compound & space group & functional & remark & result & lab value \\
\hline
wolframite InTaO4 & P2/c & HSE06 hybrid DFT & - & calculated E$_{g}$^dir 5.49 eV; calculated band gap including spin-orbit coupling 5.31 eV & - \\
Al1 S1 & P6$_{3}$/mmc & HSE06 hybrid DFT & - & calculated E$_{g}$^dir 3.15 eV & - \\
Cu2 Mo1 O4 & Fddd & r2SCAN+U & - & calculated E$_{g}$^dir 1.89 eV & - \\
Ca2 O4 Si1 & Imma & HSE06 hybrid DFT & - & calculated E$_{g}$^dir 5.60 eV & - \\
F5 Ga1 Mg1 & C222$_{1}$ & r2SCAN0 & - & calculated E$_{g}$^dir 10.03 eV; ρ 4.16 g/cc; energy relative to competing phases 21 meV per atom & - \\
Ba1 O7 U2 & I4$_{1}$/amd & HSE06 hybrid DFT & - & calculated E$_{g}$^dir 4.04 eV & - \\
Al1 Sb1 Te1 Zn1 & R3m & HSE06 hybrid DFT & - & calculated E$_{g}$^dir 2.00 eV; ρ 4.86 g/cc; energy relative to competing phases 11 meV per atom & - \\
CuAu-ordered Ga$_{2}$SbAs & P$\bar{4}$m2 & r2SCAN+rVV10 & - & calculated E$_{g}$^dir 0.30 eV & GaAs0.5Sb0.5 (alloy, F-43m): band gap 0.81 eV \\
Ba3 O6 V1 & Cmc2$_{1}$ & HSE06 hybrid DFT & - & calculated E$_{g}$^dir 1.15 eV; calculated band gap including spin-orbit coupling 1.13 eV & - \\
RbInTe2 & I4/mcm & HSE06+D3 & - & calculated E$_{g}$^dir 2.21 eV; calculated band gap including spin-orbit coupling 1.57 eV; ρ 5.61 g/cc; energy relative to competing phases -100 meV per atom & - \\
Bi1 K1 Mg1 & P4/nmm & HSE06 hybrid DFT & - & calculated E$_{g}$^dir 1.05 eV & band gap 0.02 eV (single crystal, 5.2 K, scanning tunnelling spectroscopy) \\
K2 O11 Sb4 & C2/m & r2SCANh & - & calculated E$_{g}$^dir 3.89 eV; calculated band gap including spin-orbit coupling 3.84 eV; ρ 4.69 g/cc; energy relative to competing phases 1 meV per atom & - \\
As4 Be1 Ge2 Hg1 & I$\bar{4}$ & r2SCANh & - & calculated E$_{g}$^dir 0.95 eV; calculated band gap including spin-orbit coupling 0.82 eV; ρ 6.11 g/cc; energy relative to competing phases 52 meV per atom & - \\
Al2 Ge1 Te1 & I$\bar{4}$2d & HSE06 hybrid DFT & - & calculated E$_{g}$^dir 1.64 eV; calculated band gap including spin-orbit coupling 1.48 eV; ρ 3.94 g/cc; energy relative to competing phases -1 meV per atom & - \\
Hg1 Mg2 Se3 & Cc & HSEsol & - & calculated E$_{g}$^dir 2.13 eV; calculated band gap including spin-orbit coupling 2.01 eV; ρ 5.05 g/cc; energy relative to competing phases 26 meV per atom & - \\
CsPbLaF6 & P3 & r2SCAN meta-GGA & - & calculated E$_{g}$^dir 5.77 eV & - \\
Mg1 N2 Ti1 & R$\bar{3}$m & HSE06 hybrid DFT & - & calculated E$_{g}$^dir 2.56 eV & - \\
O8 Rb3 Sc1 V2 & P$\bar{3}$m1 & HSE06 hybrid DFT & - & calculated E$_{g}$^dir 4.83 eV & - \\
Be1 Cd4 Se5 & I$\bar{4}$ & HSE06 hybrid DFT & - & calculated E$_{g}$^dir 1.92 eV; ρ 5.44 g/cc; energy relative to competing phases 23 meV per atom & - \\
As4 Be1 Hg1 Sn2 & I$\bar{4}$2m & HSE06 hybrid DFT & - & calculated E$_{g}$^dir 0.49 eV & - \\
Cu2HgSnSe2S2 & C2 & HSE06 hybrid DFT & - & calculated E$_{g}$^dir 0.44 eV & - \\
Ge1 Mg4 Si1 & R$\bar{3}$m & HSE06 hybrid DFT & - & calculated E$_{g}$^dir 1.33 eV & - \\
In5 La3 O12 & Ia$\bar{3}$d & r2SCANh & - & calculated E$_{g}$^dir 3.56 eV; calculated band gap including spin-orbit coupling 3.55 eV; ρ 6.62 g/cc; energy relative to competing phases 47 meV per atom & - \\
stannite Cu2CdSiTe4 & I-42m & HSE06 hybrid DFT & - & calculated E$_{g}$^dir 1.32 eV; ρ 5.72 g/cc; energy relative to competing phases -12 meV per atom & density 5.8811 g/cm³ (tetragonal, calculated from X-ray cell) \\
beta-NaFeO2-type MgSiN$_{2}$ & - & HSE06 hybrid DFT & - & calculated E$_{g}$^dir 6.00 eV; ρ 3.16 g/cc; energy relative to competing phases -215 meV per atom & density 3140 kg/m³ (ceramic, 300 K); MgSiN2 (Pna21): smallest direct gap 6.35 eV (film, optical transmittance) \\
Cd1 Te2 Zn1 & I$\bar{4}$2d & HSE06 hybrid DFT & - & calculated E$_{g}$^dir 1.81 eV & - \\
Li2 Mg1 O2 & P$\bar{3}$m1 & HSE06 hybrid DFT & - & calculated E$_{g}$^dir 6.84 eV; ρ 2.77 g/cc; energy relative to competing phases 29 meV per atom & - \\
dolomite-type MgSn(BO$_{3}$)$_{2}$ & - & r2SCANh & - & calculated E$_{g}$^dir 5.84 eV; calculated band gap including spin-orbit coupling 5.75 eV; ρ 4.55 g/cc; energy relative to competing phases -21 meV per atom & - \\
Cd1 Cl1 Hg1 P1 & Pmma & HSE06 hybrid DFT & - & calculated E$_{g}$^dir 2.60 eV & - \\
O3 P1 Rb1 & P2$_{1}$/c & HSE06 hybrid DFT & - & calculated E$_{g}$^dir 7.15 eV & - \\
B6 Ca1 O18 Sn1 Sr6 & R$\bar{3}$ & HSE06 hybrid DFT & - & calculated E$_{g}$^dir 5.95 eV; calculated band gap including spin-orbit coupling 5.88 eV & - \\
orthorhombic HoAlO$_{3}$ & - & HSE06 hybrid DFT & 4f levels left out & calculated E$_{g}$^dir 7.66 eV & - \\